compound, space group, case, functional, result, experimental value
AlGeBi, "I4₁md, #109", -, r²SCAN+rVV10, formation enthalpy 0.10 eV per atom, -
CaGe₂Bi₂, "P6₃/mmc, #194", -, r2SCAN, crystal density 6.76 g cm⁻³; formation energy with respect to competing phases 166 meV atom⁻¹; cohesive energy 3.09 eV per atom; total density of states (TDOS) at E_F 0.17 per eV per atom, -
Mn2Ru2Al, I4/mmm, (101) surface, r2SCAN, E_surf 2.52 J m⁻², -
SrNiF₆, "R3̄, #148", -, r2SCAN, formation enthalpy -2.71 eV per atom, -
NbVS₄, "Pmma, #51", -, r²SCAN+rVV10, volume per atom 18.7 Å3/atom, -
trimagnesium diantimonide, "I4₁/acd, #142", -, r²SCANh, calculated lowest direct bandgap 1.96 eV; calculated SOC-corrected band gap 1.75 eV; crystal density 3.59 g cm⁻³; formation energy with respect to competing phases -129 meV atom⁻¹, "Mg3Sb2 (P-3m1): density 4.088 g/cm³ (298 K); Mg3Sb2 (α, P-3m1): band gap 0.82 eV (298 K)"
manganous fluoride, "Pa3̄, #205", -, r²SCAN+U+rVV10, volume per atom 11.9 Å3/atom, MnF2 (P42/mnm): volume 13.11 Å³/atom (diffraction)
Tl3SnV4O16, Pmm2, -, r2SCAN, crystal density 6.43 g cm⁻³; formation energy with respect to competing phases 125 meV atom⁻¹; cohesive energy 4.89 eV per atom; total density of states (TDOS) at E_F 0.15 per eV per atom, -
ReOCl4, I4, -, r²SCAN+rVV10, crystal density 4.11 g cm⁻³; formation energy with respect to competing phases -34 meV atom⁻¹; cohesive energy 3.75 eV per atom, ReOCl4 (phase not stated): density 3.309 g/cm³
LiLu₂TaO₆, "Pmn2₁, #31", -, r2SCAN, bulk modulus B_0 141 GPa, -
Hf₄Nb₂Mn₇, "R3̄m, #166", "double counting: fixed, bands: r2scan, kelvin: 600", r²SCAN+DMFT at 600 K with a fixed double counting, magnetic-ion contribution to the states at the poorer edge of the DMFT gap (0 if there is no gap or a wide band sets it) 0.00 %, -
Fe₂HfSe₄, "C2/m, #12", -, r²SCAN+rVV10, formation enthalpy -0.81 eV per atom, -